Computed values

* GaAl2N3 (Immm), -2% biaxial strain in the (001) plane: PBE volume 9 Å³ per atom
* TaGe2 (I4/mmm): PBEsol volume 16 Å³ per atom; vs observed: TaGe2 (P6222): volume 15.79 Å³/atom (diffraction)
* NaAg3Li4S4 (sodium silver lithium sulfide) (P-43m, no. 215): LDA volume 17 Å³ per atom
* intermetallic Cu3Fe (Fm-3m, no. 225): PBE volume 12 Å³ per atom
* rock-salt SnP (Fm-3m): PET-MAD-S 1.6 (machine-learned potential) volume 21 Å³ per atom
* NaCuH2O2 (C2): PBEsol volume 9 Å³ per atom
* Ga2Al3P3As2 (R3m), +1.5% uniaxial strain along [0001]: GFN1-xTB (tight binding) volume 22 Å³ per atom
* Ti4VCN4 (R3m, no. 160), -0.5% uniaxial strain along [0001]: GFN1-xTB (tight binding) volume 9 Å³ per atom